## B<sub>4</sub>NPAs<sub>2</sub> (P-4m2)
SCAN results
computed smallest direct gap: 0.665 eV

## indium antimonide (InSb), under biaxial strain of +4.5% in the (111) plane
DFT (PBEsol) results
volume: 36.7 Å³/atom
measured: unstrained InSb (F-43m): volume = 34.12 Å³/atom (diffraction)

## La<sub>3</sub>Y<sub>3</sub>Bi<sub>3</sub>Te<sub>2</sub>Se (Cm), under 1 GPa pressure
PET-MAD-S 1.6 (machine-learned potential) results
volume: 31.3 Å³/atom

## Rb2MnI4 (I4/mmm), -0.75% biaxial strain in the (001) plane
M06-SX results
net magnetic moment: 0.00 μB/atom

## Ba<sub>2</sub>GaSbO<sub>6</sub> (Fm-3m)
DFT (PBEsol) results
computed band gap: 0.47 eV

## Cu<sub>2</sub>InGaTe<sub>4</sub> (I-4)
HSE06 hybrid DFT results
remark: doubtful: it includes the strain energy of another functional's geometry
formation energy: -0.42 eV/atom

## chalcopyrite silver aluminium sulfide (I-42d), under 1.5 GPa pressure
r2SCAN+D3(BJ) results
remark: without LO-TO splitting
highest zone-center phonon frequency: 464 cm-1

## InMnVCl<sub>6</sub> (P312)
rMGGAC results
density of states within about 0.2 eV of the Fermi level: 0.586 states/eV per atom
spin polarisation near the Fermi level: 99.92 %
largest spin moment on one atom: 4.496 μB

## VIrSi (F-43m)
HSE06 hybrid DFT results
remark: without LO-TO splitting
highest zone-center phonon frequency: 335 cm-1

## TiCoIrAl (Pmmm)
DFT (PBEsol) results
remark: without LO-TO splitting
highest zone-center phonon frequency: 382 cm-1

## Ba2SrSO6 (Fm-3m)
r2SCAN meta-GGA results
static dielectric constant: 15.4

## ScHf3N2S2 (P3m1)
SevenNet-0 (machine-learned potential) results
bulk modulus: 148 GPa

## Ti<sub>2</sub>Au<sub>2</sub>NiCuZn<sub>2</sub> (P-4m2)
PET-OMat-S (machine-learned potential) results
lowest optical phonon at the zone centre (negative if imaginary): -29.69 cm⁻¹

## theta-aluminum oxide (C2/m)
DFT (PBEsol) results
remark: without LO-TO splitting
highest zone-center phonon frequency: 816 cm-1
measured: Al2O3 (corundum, R-3c): highest zone-centre phonon = 751 cm⁻¹ (ceramic, Raman backscattering)

## CaZnSn (C2/m)
DFT (PBEsol) results
longitudinal speed of sound in a polycrystal: 4.045 km/s
transverse speed of sound in a polycrystal: 2.264 km/s
elastic Debye temperature: 262.9 K

## Ga<sub>3</sub>SbN<sub>3</sub>As (P3m1)
DFT (PBEsol) results
formation energy: -0.30 eV/atom